Simulation summary

2H-TaS₂ (space group P6₃/mmc, #194) / r2SCAN+rVV10 / volume: 19.5 A^3/atom [measured: volume = 19.18 Å³/atom (diffraction)]
Cu₃FeS₄ (space group I4̄2m, #121) / r2SCAN meta-GGA / magnetic polarization J: 0.25 T / spin polarization of the density of states at the Fermi level: 79 %
BaSc₂S₃ (space group P3̄m1, #164) / r2SCAN meta-GGA / color coordinate L*: 52 / colour parameter a*: 36 / b*: 36 / C* value in CIELAB color space: 51
TlMgGaF6 (space group Imma) / r2SCAN meta-GGA / distance between the nearest gallium and fluorine atoms: 1.87 Å / distance between the nearest magnesium and fluorine atoms: 1.95 Å / distance between the nearest thallium and fluorine atoms: 2.66 Å
CaTcO4Br (space group C2/m) / r2SCAN meta-GGA / convex hull distance ΔE_hull: 3 meV atom⁻¹ / atomization energy per atom: 5.02 eV atom⁻¹ / crystal density: 2.88 g/cm3
C₁₂H₂₄B₂F₈GdNa₅O₂₁ (space group R32, #155) / HSE06 hybrid DFT / theoretical E_gap: 6.99 eV
Co₅Al₄Si (space group P4/mmm, #123) / r2SCAN meta-GGA / real part of the dielectric constant at a wavelength of 633 nm: 2.9 / ε2 at 633 nm: 14
NiRh₄Pt₃ (space group I4/mmm, #139) / r2SCAN meta-GGA / on-site magnetic moment m_Ni: 1.12 μ_B / on-site magnetic moment m_Rh: 0.55 μ_B
LaP3O9 (space group Cc) / r2SCAN with spin–orbit coupling / hole-band spin splitting: 5 meV / magnitude of the conduction-band spin splitting: 1 meV
Y₂Bi₂O₇ (space group P2₁, #4) / r2SCAN meta-GGA / Y 4d orbital occupancy per atom: 1.1 / DOS-weighted average of E − E_VBM over occupied Y 4d states: -3.88 eV / Bi 6s orbital occupancy per atom: 1.4 / DOS-weighted average of E − E_VBM over occupied Bi 6s states: -9.20 eV / Bi 6p orbital occupancy per atom: 1.2 / DOS-weighted average of E − E_VBM over occupied Bi 6p states: -4.99 eV
Ti₂GaAl₃ (space group Cmmm, #65) / r2SCAN meta-GGA / average Bader charge of Ti: 0.95 e / average Bader charge of Ga: -1.19 e / average Bader charge of Al: -0.24 e
Ag₂ZnSnCl₆ (space group R3, #146) / r2SCAN meta-GGA / electron effective mass: 0.92 m_e
Na₂ZnSn₂S₆ (space group Fdd2, #43) / r2SCAN+rVV10 / electron effective mass: 0.32 m_e
Sn₂TeS₆ (space group P3̄1m, #162) / r2SCAN+rVV10 / G: 19.0 GPa / modulus of elasticity in tension: 47.8 GPa / Poisson coefficient: 0.26 / crystal density: 4.32 g/cm3 / incompressibility K: 24.2 GPa / elastic anisotropy (universal index): 4.6
ZrSn₂ (space group Fddd, #70) / r2SCAN meta-GGA / C11: 176 GPa / C12: 24.7 GPa / C13: 73.7 GPa / C22: 185 GPa / C23: 34.6 GPa / C33: 248 GPa
Tl₂TiW₃O₁₂ (space group C2, #5) / r2SCAN meta-GGA / DOS effective mass md* of the conduction band: 6.3 m_e / conduction-band effective DOS at 300 K: 4e+20 cm^-3 / energy difference between the first and second conduction bands: 0.09 eV / effective mass of holes: 4.1 m_e / hole density-of-states effective mass: 9.0 m_e / effective density of states in the valence band at 300 K: 6.8e+20 cm^-3